{"compound": "B20-type GeMn", "system": "-3% strain applied along the [001] axis", "method": "DFT-PBEsol", "total magnetic moment per atom [μB/atom]": 0.9, "experiment": "unstrained GeMn (cubic B20 (FeSi type), P213): saturation moment per atom = 1 μB (ceramic, high-field magnetisation)"}
{"compound": "Li7O6Ta", "space_group": "R3", "system": "[11-20]–[1-100] shear strain: +4.5%", "method": "DFT-r2SCAN", "remark": "doubtful", "electron effective mass [m₀]": 2.92}
{"compound": "Mg2HgSe2Te", "space_group": "Cm", "method": "CAM-B3LYP", "calculated direct gap E_g,dir [eV]": 4.545}
{"compound": "GaPdSc", "space_group": "Pnma", "method": "PBEsol+DMFT", "highest long-lived on-site d-electron moment in the paramagnetic (PM) phase [μB]": 0.000, "maximum short-time (τ = 0) d-shell moment [μB]": 0.776, "quasiparticle mass enhancement": 1.006}
{"compound": "Ge2Ir", "space_group": "Fm-3m", "method": "sX-LDA", "calculated bandgap energy [eV]": 0.0}
{"compound": "BiCo2MgO6", "space_group": "R3", "system": "pressure: 16 GPa", "method": "DFT-PBEsol", "mean density of states in a window of roughly ±0.2 eV centred on E_F [states/eV per atom]": 0.367}
{"compound": "C4Cu2KRb", "space_group": "P-4m2", "method": "DFT-PBEsol", "remark": "doubtful", "direction-averaged hole mass m_h (harmonic mean) [m₀]": 1.107}
{"compound": "LaAg2O4", "space_group": "I41/a", "system": "-1.5% biaxial strain in the (001) plane", "method": "DFT-r2SCAN", "out-of-plane strain normal to (001) [%]": 1.177}
{"compound": "Ba2O3Zn", "space_group": "P-3m1", "method": "WC", "electron effective mass [m₀]": 0.35}
{"compound": "As3Ga8Sb5", "space_group": "R3m", "method": "MACE-MPA-0 (machine-learned potential)", "average volume per atom [A^3/atom]": 28}
{"compound": "FLuS", "space_group": "R-3m", "method": "DFT-PBEsol", "remark": "without LO-TO splitting", "highest phonon wavenumber at q = 0 (without LO–TO splitting) [cm^-1]": 460}
{"compound": "Pb2CdZnSe4", "space_group": "Pm", "system": "at 1 GPa", "method": "DFT-PBEsol", "average volume per atom [A^3/atom]": 29}
{"compound": "Hf2Te6Ti", "space_group": "C2/m", "method": "MS-PBEl", "remark": "doubtful: it includes the strain energy of another functional's geometry", "heat of formation [eV atom⁻¹]": -0.8}
{"compound": "Al3Cu5Ir4", "space_group": "P3m1", "method": "SOGGA", "remark": "doubtful: it includes the strain energy of another functional's geometry", "heat of formation [eV atom⁻¹]": -0.2}
{"compound": "CuPtRhTi", "space_group": "Pmmm", "system": "pressure: 6 GPa", "method": "DFT-PBEsol", "calculated bandgap energy [eV]": 0.0}
{"compound": "Ni5Pd3", "space_group": "P4/mmm", "method": "DFT-PBEsol", "average volume per atom [A^3/atom]": 12}
{"compound": "Ga2SeTe2", "space_group": "Imm2", "system": "+0.75% strain applied along the [100] axis", "method": "WC", "calculated direct gap E_g,dir [eV]": 0.976, "experiment": "unstrained Ga2SeTe2 (defect zincblende, vacancies without long-range order, F-43m): band gap = 1.27 eV (optical transmission and reflectance)"}
{"compound": "InSiTe3", "system": "ultrathin sheet, both in-plane lattice constants changed by -3%", "method": "DFT-r2SCAN", "remark": "doubtful", "direction-averaged hole mass m_h (harmonic mean) [m₀]": 0.293}
{"compound": "Hg2STe2Zn", "space_group": "P3m1", "method": "DFT-PBEsol", "heat of formation [eV atom⁻¹]": -0.2}
{"compound": "B2BaO6Sc", "space_group": "R-3", "system": "+1% strain applied along the [1-100] axis", "method": "DFT-r2SCAN", "mean density of states in a window of roughly ±0.2 eV centred on E_F [states/eV per atom]": 0.495, "elastic strain energy [meV atom⁻¹]": 0.539, "uniaxial tensile stress (negative in compression) [GPa]": 1.351}
{"compound": "As2HgSn", "space_group": "Pmm2", "method": "DFT-r2SCAN", "remark": "doubtful", "mean density of states in a window of roughly ±0.4 eV centred on E_F [states/eV per atom]": 0.101}
{"compound": "Hf2Ti2Al3", "space_group": "P6/mmm", "method": "DFT-PBEsol", "average volume per atom [A^3/atom]": 17}
{"compound": "HfSc2Zn3", "space_group": "P4/mmm", "method": "DFT-PBEsol", "average volume per atom [A^3/atom]": 18}
{"compound": "Ag5Al6", "space_group": "Immm", "system": "pressure: 4.5 GPa", "method": "PET-OMat-S (machine-learned potential)", "remark": "doubtful: it relaxed to a cell whose proportions differ from the given one's by over 8%", "average volume per atom [A^3/atom]": 17}